PET-MAD-S 1.6 (machine-learned potential) gives LiK2Sb (space group Cmcm, #63) a volume of 35.7 Å³ per atom.
rVV10 gives Ge6SnSe8 (space group R-3) a volume of 26.8 Å³ per atom.
EAM (force field) predicts that AgPt8 (space group P-31m, #162) has a volume of 15.0 Å³ per atom.
PBEsol gives CoMn5 (space group Cmmm, #65) (remark: doubtful) a volume of 10.6 Å³ per atom.
r2SCAN+SOC predicts that L21 Ru2TiSi has a volume of 13.2 Å³ per atom.
r2SCAN predicts that HfKO3 (space group C2/c, #15) has a volume of 16.3 Å³ per atom.
r2SCAN predicts that PuOI (space group P4/nmm) has a volume of 25.8 Å³ per atom. Experimentally, it has a volume of 24.97 Å³/atom (diffraction).
PET-OMat-S (machine-learned potential) predicts that Ni5Pt4Fe4 (space group I4/m, #87) has a volume of 12.8 Å³ per atom.
r2SCAN predicts that Al2In6N4AsP3 (space group Cm, #8) has a volume of 21.1 Å³ per atom.
SOGGA gives SnCd2K2Rb2Si (space group Amm2, #38) a volume of 35.7 Å³ per atom.
PBEsol predicts that CdTl2GeS4 (space group I-42m, #121) has a volume of 24.0 Å³ per atom.
r2SCAN predicts that PtRh2 (space group Pnma, #62) has a volume of 14.2 Å³ per atom.
r2SCAN predicts that SnIr2B2 (space group I4/mmm, #139) has a volume of 13.0 Å³ per atom.
r2SCAN gives ScPt4Au (space group F-43m) a volume of 17.1 Å³ per atom.
r2SCAN+rVV10 predicts that CdCa2I6 (space group P-31m, #162) has a volume of 38.9 Å³ per atom.
PET-MAD-S 1.6 (machine-learned potential) predicts that Pt8Ta (space group I4/mmm, #139) has a volume of 15.5 Å³ per atom.